HSE predicts that the (10-10) facet of Sc2Ir3Ga [P-3m1] (3.8 Å slab) has an ionization energy of 3.28 eV. HSE gives the (100) facet of ordered ZnS0.2Te0.8 [Imm2] (8.4 Å slab) an ionization energy of 5.92 eV. HSE predicts that the (110) surface of ZrSnTe4 [Imma] (11.2 Å film) (remark: doubtful: this k-mesh is coarse for a metal) has an ionization energy of 5.72 eV. HSE gives the (010) surface of SrZnO2 [Pnma] (5.0 Å film) an ionization energy of 4.83 eV. r2SCAN+D3(BJ)-ATM predicts that a free-standing 2D crystal of ordered W0.4Mo0.6S0.8Se1.2 [Cm] (2 ML) (remark: doubtful) has an ionization energy of 5.32 eV. LDA predicts that the (001) facet of ZrS2 [Fd-3m] (5.1 Å slab) has an ionization energy of 6.21 eV. Measurements on ZrS2 (P-3m1) find an ionisation energy of 6.9 eV (single crystal, (001) face, photoemission threshold). r²SCAN predicts that the (11-20) surface of Zn4SSe2Te [R3m] (6.0 Å film) has an ionization energy of 5.84 eV. sX-LDA gives the (001) surface of Ba2CaS3 [Immm] (13.0 Å film) an ionization energy of 4.17 eV. HSE gives the (010) facet of ordered Mg0.25Zn0.75S0.25Se0.75 [Cm] (4.0 Å slab) an ionization energy of 6.80 eV. HISS gives the (001) facet of Cs2IrOCl5 [Cmcm] (4.3 Å slab) an ionization energy of 7.82 eV. GGA-PBEsol gives the (010) facet of ordered In0.25Al0.75As0.25Sb0.75 [Cm] (4.3 Å slab) an ionization energy of 5.19 eV. r2SCAN+D3(BJ) predicts that the (110) surface of YTaN2O [Pmc21] (6.3 Å film) has an ionization energy of 6.27 eV. HISS+SOC gives the (100) facet of Na4InBr5 [I4/m] (14.4 Å slab) an ionization energy of 4.81 eV. HISS predicts that the (100) surface of MgZn3O4 [I4/mmm] (10.6 Å film) has an ionization energy of 6.08 eV. LDA predicts that the (100) facet of ordered Mg0.5Cd0.5S [Pna2_1] (3.5 Å slab) has an ionization energy of 6.35 eV. r²SCAN predicts that the (0001) surface of Cs2CeCl6 [P-3m1] (12.0 Å film) has an ionization energy of 7.28 eV. HSE gives the (100) facet of TlNbOF4 [C2] (13.9 Å slab) an ionization energy of 8.72 eV. HISS predicts that the (010) facet of SrZrSe3 [Pnma] (7.9 Å slab) has an ionization energy of 6.15 eV. TASK predicts that the (111) facet of Cs2ThCl6 [Fm-3m] (6.2 Å slab) has an ionization energy of 7.63 eV. N12-SX gives the (100) facet of GaAl2PSb2 [Imm2] (4.2 Å slab) an ionization energy of 5.57 eV. r²SCAN gives a free-standing 2D crystal of AgAuCl4 [C2/c] (2 ML) an ionization energy of 7.09 eV. r2SCAN+rVV10+SOC gives a free-standing 2D crystal of Sb6S4Te5 [Cm] (2 ML) (remark: doubtful) an ionization energy of 4.95 eV. GGA-PBEsol predicts that the (100) facet of SrTiN2 [P4/nmm] (9.6 Å slab) has an ionization energy of 3.45 eV. GGA-PBEsol gives V_Se^{0} (next to 1 Mn and 2 Pt) in a sheet of MnPt2Se6 (supercell size: 27 atoms) (remark: doubtful) an ionization energy of 5.19 eV.